With PET-OMAD-S (machine-learned potential), we obtain for potassium chloride a bulk modulus B$_0$ of 18 GPa. Experimentally, it has a bulk modulus of 17.4 GPa (rocksalt, 293 K). Calculations on TiNiSi$_2$ (No. 123) with MACE-MPA-0 (machine-learned potential) yield a bulk modulus B$_0$ of 187 GPa. With MACE-MPA-0 (machine-learned potential), we obtain for Ag$_2$AuSn (No. 25) a bulk modulus B$_0$ of 71 GPa. With SevenNet-0 (machine-learned potential), we obtain for YCo4Ni (P-6m2) a bulk modulus B$_0$ of 148 GPa. Calculations on Mg$_3$PAs (No. 67) with MACE-MPA-0 (machine-learned potential) yield a bulk modulus B$_0$ of 53 GPa. Calculations on galena (PbS) (Fm-3m) (started as rocksalt) with PET-MAD-S 1.6 (machine-learned potential) yield a bulk modulus B$_0$ of 57 GPa. As measured, it has a bulk modulus of 52.9 GPa. With SevenNet-0 (machine-learned potential), we obtain for BaSrZr$_2$O$_6$ (No. 25) a bulk modulus B$_0$ of 144 GPa. With PET-OMat-S (machine-learned potential), we obtain for HfTi$_7$Si$_8$ (No. 8) a bulk modulus B$_0$ of 145 GPa. With PBEsol, we obtain for CaZnO$_2$ (No. 166) a bulk modulus B$_0$ of 145 GPa. With r2SCAN, we obtain for cubic palladium diselenide a bulk modulus B$_0$ of 92 GPa. With MACE-MPA-0 (machine-learned potential), we obtain for SrPbZr$_2$O$_6$ (No. 25) a bulk modulus B$_0$ of 127 GPa. Calculations on TaVCN (Pmm2) with MACE-MPA-0 (machine-learned potential) yield a bulk modulus B$_0$ of 311 GPa. Calculations on palladium with PBEsol yield a bulk modulus B$_0$ of 213 GPa. Measurements on it find a bulk modulus of 184 GPa (fcc). With PET-OMat-S+D3(BJ) (machine-learned potential), we obtain for PbSi3Ge4 (Amm2) a bulk modulus B$_0$ of 57 GPa. Calculations on Hg$_4$S$_3$Se (No. 156) with PBEsol yield a bulk modulus B$_0$ of 57 GPa. Calculations on Ni (Fm-3m) with SevenNet-0 (machine-learned potential) yield a bulk modulus B$_0$ of 225 GPa. Experiment gives it a bulk modulus of 176 GPa (fcc, polycrystal). With MACE-MPA-0+D3(BJ) (machine-learned potential), we obtain for Sn$_2$CO$_2$ (No. 119) (remark: doubtful: the cell is unstable against strain in DFT) a bulk modulus B$_0$ of 85 GPa. Calculations on InGaB$_2$N$_4$ (No. 111) with SevenNet-l3i5+D3(BJ) (machine-learned potential) yield a bulk modulus B$_0$ of 211 GPa. Calculations on ZrTaSe$_2$Te$_2$ (No. 10) with SevenNet-l3i5 (machine-learned potential) (remark: doubtful: it relaxed to a cell whose proportions differ from the given one's by over 8%) yield a bulk modulus B$_0$ of 11 GPa. Calculations on BaCaTi2O6 (Fm-3m) with rigid-ion Morse (force field) yield a bulk modulus B$_0$ of 168 GPa. Calculations on spinel zirconium(IV) nitride with PET-OMat-S (machine-learned potential) yield a bulk modulus B$_0$ of 194 GPa. As measured, Zr3N4 (I-43d) has a bulk modulus of 217 GPa (give or take 20, corrected for porosity, by picosecond laser ultrasonics, on a porous, oxygen-bearing polycrystal). With r²SCAN+rVV10, we obtain for rocksalt lead telluride a bulk modulus B$_0$ of 45 GPa. As measured, it has a bulk modulus of 41.1 GPa (303 K). With LDA, we obtain for GaBN$_2$ (No. 160) a bulk modulus B$_0$ of 255 GPa. With LDA, we obtain for GaAlSe$_3$ (No. 148) a bulk modulus B$_0$ of 80 GPa.